DFT results

[DFT (PBEsol)] Ba2GaSn [Amm2] (remark: doubtful): room-temperature resistivity = 278.1 μΩ cm
[MACE-MPA-0 (machine-learned potential)] Lu2MgO6Si [R-3]: lowest optical-branch frequency at the BZ center (negative for an imaginary mode) = 91.29 1/cm
[DFT (PBEsol)] BiFFr2H5Rb [I4mm]: average high-frequency dielectric constant = 3.973, long-wavelength refractive index n∞ averaged over polarisation directions = 1.993, birefringence n∥ − n⊥ relative to the optic axis = -0.171
[DFT (PBEsol)] HgNi [Pm-3m] (remark: without LO-TO splitting): highest-frequency Γ mode without LO–TO splitting = 185 1/cm
[HSE06 hybrid DFT] KAg2 [Imma]: bulk modulus B0 = 24 GPa
[r2SCAN meta-GGA] MgMoN2 [P63/mmc], under biaxial strain of +0.8% in the (11-20) plane: theoretical electronic band gap = 0.88 eV
[DFT-LDA] Cu2O2Sr [I41/amd]: ΔEf = -1.58 eV/atom
[r2SCAN meta-GGA] SnTa3 [Cmmm]: average volume per atom = 18.5 Å³ per atom; vs experimental value: SnTa3 (Pm-3n): volume 18.36 Å³/atom (diffraction)
[PET-OMat-S (machine-learned potential)] CoLuZn [Imma]: Hill-averaged shear modulus GH = 40.83 GPa, Hill-averaged Young's modulus = 108.1 GPa, ν_VRH = 0.324, polycrystalline longitudinal sound velocity = 3.905 km/s, S-wave velocity of the polycrystalline material = 1.993 km/s, Debye temperature (elastic) = 263.2 K
[DFT (PBEsol)] Ru3PdAl4 [Pmmm]: Debye temperature (elastic) = 521.3 K
[DFT-LDA] ordered CdS0.75Te0.25 [Amm2]: lowest optical-branch frequency at the BZ center (negative for an imaginary mode) = 27.26 1/cm
[r2SCAN meta-GGA] MgIrAgIn [F-43m]: dimensionless electron–phonon coupling λel-ph = 0.349, conduction-electron mean free path at 300 K = 14.05 nm